First-principles data

Ti2AlC MAX phase (P63/mmc), +4.5% biaxial strain in the (10-10) plane / HSE06 / volume per atom 14.7 A^3/atom
Fe5CoRh2 (I4/mmm) / HISS / volume per atom 13.0 A^3/atom
GaCl3 (P-1), at 2 GPa / MACE-MPA-0+D3(BJ) (machine-learned potential) / volume per atom 24.3 A^3/atom [expt.: GaCl3 (C2/m) at ambient pressure: volume = 29.31 Å³/atom (diffraction)]
tetragonal iron cobalt germanide (FeCo$_{5}$Ge$_{2}$) (I4/mmm) / r2SCAN (remark: doubtful) / volume per atom 11.8 A^3/atom
trigonal Ir-Rh-Ni compound Ir$_{7}$RhNi$_{2}$ (P3m1), +1.5% uniaxial strain along [0001] / HSE06 / volume per atom 13.5 A^3/atom
orthorhombic Se1 Sn2 Te1 (Pmn2$_{1}$) / rev-vdW-DF2 / volume per atom 29.9 A^3/atom
C16H4F6P2Se2 (P-1) / r²SCAN+rVV10 (remark: doubtful: the cell isn't fully relaxed) / volume per atom 12.5 A^3/atom
cubic Fe (iron) (Fm$\bar{3}$m), +0.5% uniaxial strain along [111] / rMS-RPBEl (remark: doubtful) / volume per atom 12.0 A^3/atom [expt.: unstrained Fe (Fm-3m): volume = 11.58 Å³/atom (diffraction)]
rhombohedral Ni-Pd-Sn compound Ni$_{2}$PdSn$_{4}$ (R$\bar{3}$m) / r2SCAN / volume per atom 19.1 A^3/atom
trigonal vanadium cobalt silicide (VCo$_{4}$Si$_{5}$) (P3m1) / MACE-MPA-0 (machine-learned potential) / volume per atom 13.1 A^3/atom
monoclinic gallium aluminum antimonide (Ga$_{3}$AlSb$_{4}$) (Cm) / LDA / volume per atom 27.9 A^3/atom
trigonal Mg2 S4 Si1 (P$\bar{3}$m1), -2% uniaxial strain along [11-20] / HSE06 / volume per atom 19.7 A^3/atom
VNi2Si2 (I4/mmm) / PBEsol / volume per atom 12.1 A^3/atom
trigonal zirconium titanium nitride (ZrTiN$_{2}$) (P3m1) / PET-OMat-S (machine-learned potential) / volume per atom 10.9 A^3/atom
orthorhombic LuF$_{3}$ (lutetium fluoride) (Pmmn) / PBEsol / volume per atom 11.2 A^3/atom
ZnSiN2 (R-3m) / PET-OMAD-S (machine-learned potential) / volume per atom 12.5 A^3/atom
triclinic Hg1 Mg2 Se1 Te3 Zn1 (P1) / PET-OMat-S (machine-learned potential) / volume per atom 32.0 A^3/atom
hexagonal Mn$_{2}$P (dimanganese phosphide) (P6$_{3}$/mmc) / TM / volume per atom 11.0 A^3/atom [expt.: Mn2P (P-62m): volume = 12.26 Å³/atom (diffraction)]
hexagonal NbS$_{2}$ (niobium disulfide) (P6$_{3}$mc) / BEEF-vdW / volume per atom 21.2 A^3/atom
trigonal Fe1 O6 Pb1 Te1 (P312) / PBEsol / volume per atom 13.2 A^3/atom
W2Co3Ag3 (Amm2) / EAM (force field) / volume per atom 14.8 A^3/atom
BaCdAsF (P4/nmm), +0.75% uniaxial strain along [001] / PET-MAD-S 1.6 (machine-learned potential) / volume per atom 23.5 A^3/atom
tetragonal Mn$_{3}$Ga, at 4 GPa / PBEsol / volume per atom 11.5 A^3/atom
orthorhombic Y-Sn compound YSn$_{2}$ (Cmcm), +1.2% biaxial strain in the (001) plane / PET-MAD-S 1.6 (machine-learned potential) / volume per atom 26.7 A^3/atom
monoclinic titanium tungsten nickel silicide (TiW$_{2}$NiSi$_{4}$) (Pm), +1.2% uniaxial strain along [010] / r²SCAN+rVV10 / volume per atom 13.6 A^3/atom
tetragonal Ca-Li-Ga compound CaLiGa$_{3}$ (I$\bar{4}$m2), -4.5% uniaxial strain along [100] / PBEsol / volume per atom 18.6 A^3/atom
trigonal Mg-Pd-Ga compound Mg$_{3}$Pd$_{4}$Ga$_{2}$ (P$\bar{3}$m1), +1.2% biaxial strain in the (0001) plane / PBEsol / volume per atom 15.5 A^3/atom
rhombohedral Sc-Nb-Co compound ScNb$_{3}$Co$_{8}$ (R3m) / MACE-MPA-0 (machine-learned potential) / volume per atom 13.0 A^3/atom
Ag3Pd3InSb (Imm2) / r2SCAN / volume per atom 17.5 A^3/atom
tetragonal Rh-Cu-Al compound Rh$_{4}$CuAl$_{5}$ (P4/mmm), -1.2% biaxial strain in the (001) plane / PBEsol / volume per atom 12.9 A^3/atom
trigonal Cu-Ag-Ni-Sn compound CuAgNiSn$_{2}$ (P3m1) / MACE-MPA-0 (machine-learned potential) / volume per atom 18.2 A^3/atom
monoclinic Cu-Au-In compound CuAuIn$_{3}$ (P2/m) / PBEsol / volume per atom 20.8 A^3/atom